HSE06 run on As1 In2 O8 Ta1 [Cmmm] finished: bulk modulus K = 201 GPa
PBEsol run on Nb1 Pt2 W1 [Pmmm] finished: bulk modulus K = 289 GPa
MACE-MPA-0 (machine-learned potential) run on B4 Ga3 P7 [I-4m2] finished: bulk modulus K = 103 GPa
EAM (force field) run on Co1 Pb1 Ti2 [F-43m] finished: bulk modulus K = 117 GPa
r2SCAN run on ordered MgS0.8Te0.2 [I-4m2] finished: bulk modulus K = 54 GPa
PBEsol run on BaLaPd2Sb2 [P-3m1] finished: bulk modulus K = 70 GPa
PET-OMat-S (machine-learned potential) run on Al1 Ga1 Se4 Sr1 [P4/nbm] finished: bulk modulus K = 26 GPa
PET-MAD-S 1.6 (machine-learned potential) run on InAlB2SbP3 [Pmm2] finished: bulk modulus K = 93 GPa
MACE-MPA-0 (machine-learned potential) run on NaRb2N [C2] (remark: doubtful) finished: bulk modulus K = 16 GPa
PET-OMat-S+D3(BJ) (machine-learned potential) run on Be1 Hg3 S4 [I-42m] finished: bulk modulus K = 66 GPa
PBEsol run on Al3 Ga2 S8 [C2/m] finished: bulk modulus K = 80 GPa
SevenNet-0 (machine-learned potential) run on Hg3Pb2Se5 [R3m] finished: bulk modulus K = 32 GPa
HSE06 run on Ga1 Sc1 Zr1 [P4/nmm] finished: bulk modulus K = 84 GPa
PBEsol run on Ag3 La2 Si1 [Pmm2] finished: bulk modulus K = 69 GPa
PET-OMAD-S (machine-learned potential) run on RuTe2 [Pa-3], at 3 GPa finished: bulk modulus K = 131 GPa
PBEsol run on Ca1 Hf1 O3 [R-3] finished: bulk modulus K = 141 GPa
LDA run on N1 Pd1 V3 [Pm-3m] finished: bulk modulus K = 266 GPa
PBEsol run on La1 Li1 Te2 [R-3m] finished: bulk modulus K = 34 GPa
PBEsol run on hexagonal La2O3 [P-3m1] finished: bulk modulus K = 124 GPa [experiment: bulk modulus = 102 GPa (powder, high-pressure X-ray diffraction)]
PBEsol run on F6 H3 K2 Na1 [C2/m] finished: bulk modulus K = 25 GPa
EAM (force field) run on TaPd6Al [P4/mmm] finished: bulk modulus K = 150 GPa
PBEsol run on Bi1 Ni1 Y1 [P63/mmc] finished: bulk modulus K = 87 GPa
MACE-MPA-0 (machine-learned potential) run on Ag1 Au2 Cu1 In2 [C2] finished: bulk modulus K = 80 GPa
SevenNet-0 (machine-learned potential) run on C2 Mo1 V1 [R3m] finished: bulk modulus K = 307 GPa
r2SCAN run on La4 Ni3 Pt1 Zn2 [Cm] finished: bulk modulus K = 80 GPa
PET-OMat-S (machine-learned potential) run on VMoIrAu [Pmmm] finished: bulk modulus K = 237 GPa
PBEsol run on CsMgBeBr5 [P1] finished: bulk modulus K = 8 GPa
EAM (force field) run on Cu1 Mo6 Pt1 [Pm-3] finished: bulk modulus K = 225 GPa
PET-MAD-S 1.6 (machine-learned potential) run on Al4 In1 P4 Sb1 [I-4] finished: bulk modulus K = 68 GPa
PBEsol run on Li2InGaS4 [I-4] finished: bulk modulus K = 43 GPa
HISS run on Ga1 Mg1 Ni2 [P4/mmm] (remark: doubtful: it relaxed to a cell whose proportions differ from the given one's by over 8%) finished: bulk modulus K = 138 GPa
PET-OMAD-S (machine-learned potential) run on rhombohedral BiAlO3 finished: bulk modulus K = 137 GPa